Simulation summary

At the DFT (PBEsol) level, AuBiSn2 (space group P21/m) shows a mass density of 10.72 g/cm³, a ⟨d_NN⟩ of 2.962 Å, a length of lattice vector a of 4.178 Å, a unit cell dimension b of 8.524 Å, a c lattice constant of 5.908 Å and a conventional unit-cell parameter β of 108.7 °. According to vdW-DF2, PbS3Sn2 (space group P-3m1) (in the unit cell of PbSn2Se3) has a frequency of the lowest Γ-point optical mode (negative values denote imaginary frequencies) of -100.9 1/cm. At the r2SCAN meta-GGA level, Al4IrNi2Pt (space group I4mm) shows a bulk modulus K of 197 GPa. At the BLYP level, Hg4Se7TeZn4 (space group P3m1) shows a cell volume per atom of 28.9 A^3/atom. At the DFT (PBEsol) level, Co2MoPt (space group I4/mmm) shows a ΔH_f of 0.00 eV per atom. According to MS2, CoPd (space group Pmma) (+3% (001) biaxial strain, out-of-plane dimension fixed) has a net spin moment of 1.15 μB/atom. Experimentally, unstrained CoPd (Fm-3m) has a saturation moment per atom of 1.16 μB (extrapolated to 0 K and infinite field, magnetic induction). According to WC, CdIr2Nd (space group Pmma) has a calculated electronic band gap of 0.00 eV. According to TPSS, BiIn (space group P-6m2) has a cell volume per atom of 29.4 A^3/atom. Measurements on BiIn (P4/nmm) find a volume of 29.88 Å³/atom (diffraction). According to PET-OMat-S (machine-learned potential), CeCoAl4 (space group Cmcm) has a frequency of the lowest Γ-point optical mode (negative values denote imaginary frequencies) of 101.2 1/cm. According to DFT-LDA, KNaMgCdBi2 (space group Pmm2) has a ΔH_f of -0.42 eV per atom. At the r2SCAN meta-GGA level, Sr3MgFe2O9 (space group P3m1) shows a net spin moment of 0.00 μB/atom. According to r2SCAN meta-GGA, HNbSSe (space group R3m) (-1.5% uniaxial deformation along [11-20]) (remark: doubtful) has an effective mass of electrons of 0.67 m0.